Calculated properties

formula & symmetry & case & functional & remark & result & experiment \\
\hline
Ba3O6Sc2 & #139 & - & a fit to the RPA's screening (on r2SCAN's bands) & - & inverse screening length 1.37 Å⁻¹ & - \\
ScC & C2/c & - & PBEsol & - & ΔH_f -0.50 eV atom⁻¹ & - \\
Ge7S3Sn6Te10 & #146 & temperature: 300, bands: hse06, carriers: holes, doping: 19 & AMSET without the carriers' screening of phonons (r2SCAN's bands fitted to HSE06's, with spin-orbit coupling) & - & Fröhlich scattering fraction for holes in the impurity-free crystal at 300 K 67 %; intrinsic hole–polar-phonon scattering rate at 300 K 31.3 per ps; thermoelectric power from AMSET for 10¹⁹ holes/cm³ at 300 K 299 uV/K & - \\
Ba3SrZr4O12 & P42/nmc & - & r²SCAN & - & ΔH_f -3.59 eV atom⁻¹ & - \\
HgPt2S2Se2 & #10 & - & r2SCAN+rVV10 & - & computed minimum direct energy gap 0.80 eV & - \\
CSY2 & #194 & - & HSE06 & - & computed band-gap energy 0.68 eV & - \\
Mo4ReTa3 & #123 & - & r²SCAN & - & total magnetic moment per atom 0.00 μ_B/atom & - \\
magnesium cobaltite & #91 & - & r²SCAN & without scattering by spins & a-axis lattice thermal conductivity at 300 K (r2SCAN, phonon BTE) 30.45 W m-1 K-1; lattice thermal conductivity along the b axis at 300 K (BTE, r2SCAN) 30.45 W m-1 K-1; c-axis phonon thermal conductivity κ_ph at T = 300 K (Boltzmann transport equation, r²SCAN meta-GGA) 32.09 W m-1 K-1; average LTC at 300 K excluding isotope scattering, from r2SCAN Boltzmann transport calculations 31.24 W m-1 K-1; lattice thermal conductivity along the most conductive direction at 300 K (BTE, r2SCAN) 32.09 W m-1 K-1 & - \\
AgBi2S3Se2SnTl & #160 & - & HSE06 & - & computed minimum direct energy gap 0.47 eV & - \\
LaLi3Nb2O12Ti2 & #146 & - & r²SCAN & - & ΔH_f -3.05 eV atom⁻¹ & - \\
N5ScTi4 & #71 & - & r²SCAN & - & B_0 277 GPa & - \\
cinnabar mercury telluride & #152 & - & r2SCAN+rVV10 & - & mean atomic volume 31.0 Å³ per atom & HgTe (F-43m): volume 33.70 Å³/atom (diffraction) \\